DFT results

triclinic CuWO4 [P-1] was studied in r2SCAN+U, where its single-crystal elastic constant C33 equals 199 GPa, its single-crystal elastic constant C44 equals 78.4 GPa and its single-crystal elastic constant C66 equals 74.6 GPa.
defect stannite HgIn2Te4 was studied in r2SCAN+D4, where its formation energy per atom equals -0.4 eV atom⁻¹.
Within PBEsol, delafossite CuGaO2 is found to have a highest zone-centre mode frequency (LO/TO splitting included) of 736 cm-1.
Li2In2GeSe6 [Cc, No. 9] (at the r2SCAN+rVV10 geometry) was studied in r2SCANh, where its computed E_g^dir equals 2.20 eV. In the lab, Li2In2GeSe6 (Cc) shows a band gap of 2.3 eV (powder).
ZnCr2O4 [Fd-3m] was studied in PBE+U, where its single-crystal elastic constant C33 equals 252 GPa, its single-crystal elastic constant C44 equals 85.2 GPa and its single-crystal elastic constant C66 equals 85.2 GPa.
Within PBE, InP is found to have a zone-center TO phonon frequency of 284 cm-1. Experiment gives it a zone-centre TO phonon of 9.11 THz (cubic).
AgVO2(IO3)2 [Pccn] was studied in r2SCAN, corrected for spin-orbit coupling, where its formation energy per atom equals -0.9 eV atom⁻¹.
InN was studied in BLYP, where its longitudinal acoustic velocity (v_L) equals 5.30 km s⁻¹, its shear sound velocity equals 2.91 km s⁻¹ and its Θ_D equals 378 K. In the lab, it shows a Debye temperature of 660 K (298 K).
Within PBE+D3, perovskite BaZrS3 [Pnma] is found to have a V/N of 24 Å³/atom.
chalcopyrite CuInS2 [I-42d] was studied in HSE06, where its computed E_g^dir equals 1.29 eV. When CuInS2 (I-42d) is measured, the band gap is 1.5 eV (tetragonal, direct).
B1 CrN was studied in rVV10 (remark: in the listed cell's axes, as a mean over any domains of the calculated Pmmn structure), where its single-crystal elastic constant C11 equals 521 GPa, its single-crystal elastic constant C12 equals 106 GPa, its single-crystal elastic constant C13 equals 106 GPa, its single-crystal elastic constant C33 equals 521 GPa, its single-crystal elastic constant C44 equals 120 GPa and its single-crystal elastic constant C66 equals 120 GPa. In the lab, CrN (Fm-3m) shows a C11 of 540 GPa (film, X-ray diffraction strain analysis of a polycrystalline coating).
rock-salt ZrC (geometry optimized with r2SCAN) was studied in PBEsol with its own U and V, where its computed E_gap equals 0.0 eV.
Within r2SCAN, K2SiO3 [P21/c, No. 14] is found to have a formation energy per atom of -2.5 eV atom⁻¹. In the lab, K2SiO3 (phase not stated) shows a formation enthalpy of -357.1 kcal/mol (single crystal, 298 K).
Within BEEF-vdW, beta-HfB2O5 is found to have a computed E_gap of 4.5 eV.
SrTa2O6 [Pnma] (on the r2SCAN structure) was studied in r2SCANh, where its computed E_gap equals 4.7 eV. Experiment gives SrTa2O6 (Pnma) a band gap of 4.4 eV (powder, diffuse-reflection absorption spectroscopy).
Within r2SCAN+D3, AgBiP2Se6 [R-3, No. 148] is found to have a formation energy per atom of -0.2 eV atom⁻¹.